Calculated properties

formula & space group & case & functional & remark & result & experiment \\
\hline
Ge5C3 & P3m1 & - & GGA-PBE & - & volume 14.8 A^3/atom & - \\
ZrNbSi2 & P21/m & - & GGA-PBEsol & - & ΔHf -0.82 eV/atom & - \\
InSc2BN4 & I-4m2 & - & MACE-MPA-0 (machine-learned potential) & - & lowest zone-centre optic mode frequency (negative when imaginary) -504.8 cm^-1 & - \\
Eu2STe & P4/mmm & - & r²SCAN & - & volume 30.7 A^3/atom & - \\
VSnS4 & P-3m1 & - & LDA & - & net magnetic moment μ 0.16 μB per atom & - \\
In2CoF4 & I4/mmm & - & r2SCAN+rVV10 & - & net magnetic moment μ 0.43 μB per atom & - \\
Ga2AlInO6 & R3 & -3% (0001) biaxial strain, out-of-plane dimension fixed & HSE06@PBE & - & computed direct gap Eg,dir 4.650 eV & - \\
Sc3In2AlN6 & C2/m & +3% (001) biaxial strain & GLLB-SC & - & average electron effective mass 0.30 m0 & - \\
Sb8Te9 & R-3m & - & PBE+D3(BJ) & - & volume 31.3 A^3/atom & volume 31.85 Å³/atom (293 K, diffraction) \\
MgPbZr2S6 & Pmm2 & -1% biaxial strain in the (100) plane & GGA-PBEsol & - & unit cell dimension b 9.863 angstrom; c lattice constant 6.229 angstrom & - \\
SrGaAl2Si & P-3m1 & - & r²SCAN & - & ΔHf -0.29 eV/atom & - \\
Mn6Ga2CN & P4/mmm & - & PET-OMat-S (machine-learned potential) & without LO-TO splitting & highest Γ-point phonon frequency 711 cm^-1 & - \\
Ga4AsSb3 & P3m1 & - & rSCAN & - & electronic density of states near the Fermi level (within about 0.2 eV) 0.027 states/eV per atom & - \\
Mn2AlC2 & Cmmm & at the lattice parameters of Mn2AlB2 & r²SCAN & - & net magnetic moment μ 0.70 μB per atom & - \\
CsAgO & Cmcm & on the lattice of CsAuO & GGA-PBEsol & without LO-TO splitting & highest Γ-point phonon frequency 512 cm^-1 & - \\
Ta2W2Mo3 & C2/m & -1.6% biaxial strain in the (001) plane & PET-OMat-S (machine-learned potential) & - & strain energy per atom 8.970 meV/atom; mean in-plane stress σ∥ (positive = tensile) -5.579 GPa & - \\
wurtzite BeS & P63mc & - & GGA-PBEsol & - & computed direct gap Eg,dir 5.017 eV & - \\
CuZnSSe & P3m1 & +2% (10-10) biaxial strain & GGA-PBE & - & c lattice constant 6.666 angstrom; density ρ 4.755 g/cm³; average nearest-neighbor distance ⟨dNN⟩ 2.347 angstrom; distance from sulfur to the closest atom in its first coordination shell 2.322 angstrom; first-shell S bond distance (max.) 2.356 angstrom; strain perpendicular to the (10-10) plane -2.097 % & - \\
cubic SrZrO3 & Pm-3m & at 7.5 GPa & GW (G0W0 from PBE) & - & computed bandgap energy 5.01 eV & - \\
CeYCo4Si4 & C2/m & - & LDA & - & volume 14.2 A^3/atom & - \\
Sr2HfTiN4 & C2/m & at the lattice parameters of Sr2HfZrN4 & GGA-PBEsol & - & average nearest-neighbor distance ⟨dNN⟩ 2.312 angstrom; mean distance d_avg of the 6 nearest atoms from the Ti site 2.212 angstrom & - \\
Mg3Cu3As4 & P-43m & - & AM05 & - & electronic density of states near the Fermi level (within about 0.2 eV) 0.479 states/eV per atom & - \\
MnFeCo2 & I-4m2 & at the lattice parameters of MnFePt2 & GGA-PBE & - & average nearest-neighbor distance ⟨dNN⟩ 2.673 angstrom; mean distance d_avg of the 12 nearest atoms from the Co site 2.732 angstrom & - \\
kesterite Cu2ZnSnS4 & - & -1% uniaxial strain parallel to [001] & GGA-PBEsol & - & strain energy per atom 0.332 meV/atom; uniaxial tensile stress (negative in compression) -0.514 GPa & - \\
La3TiAl2O9 & P4/mmm & under uniaxial strain of +2% in the [110] direction, other dimensions fixed & GGA-PBE & - & average nearest-neighbor distance ⟨dNN⟩ 2.082 angstrom; distance from lanthanum to the closest atom in its first coordination shell 2.717 angstrom; first-shell La bond distance (max.) 2.802 angstrom & - \\
GaAl2N3 & Cm & - & HSE06@PBE & - & computed direct gap Eg,dir 4.708 eV & GaAl2N3 (alloy, P63mc): band gap 4.87 eV (film, optical transmittance and reflectance) \\
NaLiTa2O6 & R32 & - & GGA-PBE & doubtful & average electron effective mass 0.59 m0 & - \\
Ga3PAs2 & P3m1 & - & PBE+D3(BJ) & - & volume 22.3 A^3/atom & - \\
Fe4Sn2O9F2 & C2/m & - & PBE+U & - & computed gap between occupied and unoccupied bands at the sampled k-points (may overestimate the band gap, reported as 0 below 0.1 eV) 1.96 eV & - \\
NaHS & P21/m & - & GGA-PBEsol & - & lowest zone-centre optic mode frequency (negative when imaginary) 75.21 cm^-1 & - \\
BeSnO2 & I-42d & - & vdW-DF-cx & - & average electron effective mass 0.47 m0 & - \\
Cu3Zn & R-3m & - & MS2 & doubtful: it includes the strain energy of another functional's geometry & ΔHf -0.02 eV/atom & Cu3Zn (phase not stated): formation enthalpy -30.1 kJ/mol, or -0.0781 eV/atom (298 K) \\